Formula	Symmetry	Theory	Result	measured
B1 magnesium sulfide	-	revTPSS	lattice constant a 5.214 Å	a = 5.2 Å (cubic, 298 K)
MoPt2-type VPt<sub>2</sub>	Immm, no. 71	OFR2	volume 14.2 Å³ per atom	volume 14.39 Å³/atom (diffraction)
Ca<sub>5</sub>(BO<sub>3</sub>)<sub>3</sub>F	Cm, no. 8	optB86b-vdW	volume 12.6 Å³ per atom	volume 12.59 Å³/atom (diffraction)
LiGdF4	I41/a	RPBE	electronic permittivity 2.36	-